Calculated properties

compound  space group  system  method  remark  result  measured
TaWSe4  No. 187  -  rev-vdW-DF2  -  V/N 21.3 A^3/atom  -
ordered Al0.5Ga0.5P  No. 115  periodic 2/2 multilayer  PBEsol+D3(BJ)  doubtful  electron effective mass 0.34 m_e  -
GeScSbSe4  -  sheet, two layers, turned 180°, Se over Se  DFT (LDA)  -  ionization energy 5.17 eV  -
α-ZrSi  -  -  WC  -  calculated bandgap energy 0.00 eV  band gap 0 eV (B27, metallic, no gap)
ordered Mg0.5Cd0.5O  No. 115  -  MACE-MPA-0 (machine-learned potential)  -  V/N 14.5 A^3/atom  -
ordered InSe0.5S0.5  -  2D sheet, bilayer, 180° twist, Se on top of S  PBE+D2  doubtful  electron affinity 4.86 eV  -
2H delafossite CuAlO2  -  -  DFT (LDA)  doubtful: it includes the strain energy of another functional's geometry  enthalpy of formation -2.34 eV atom⁻¹  -
PtSe2  -  2D sheet, 180°-twisted bilayer, Se-on-Se stacking  PBE+D3(BJ)  -  binding energy per unit area between the two layers 0.280 J/m^2  -
CsCdBr3  P63/mmc  -  DFT-PBEsol  -  enthalpy of formation -1.41 eV atom⁻¹  formation enthalpy -743 kJ/mol (powder, 298.1 K, solution calorimetry)
ScInB2N4  P3m1  1 + 1 superlattice  SCAN  -  directional harmonic mean hole mass ⟨1/mh*⟩⁻¹ 0.806 m_e  -
Sc2GaN3  No. 71  -  WC  doubtful: it includes the strain energy of another functional's geometry  enthalpy of formation -1.62 eV atom⁻¹  -
fcc Sr  -  -  DFT-PBEsol  -  calculated density 2.807 g/cm³; average nearest-neighbor distance 4.185 Å; cell parameter a 5.919 Å; average nearest-neighbor distance around Sr (CN = 12) 4.185 Å  density 2540 kg/m³ (293 K), a = 6.085 Å (α, fcc, 298 K)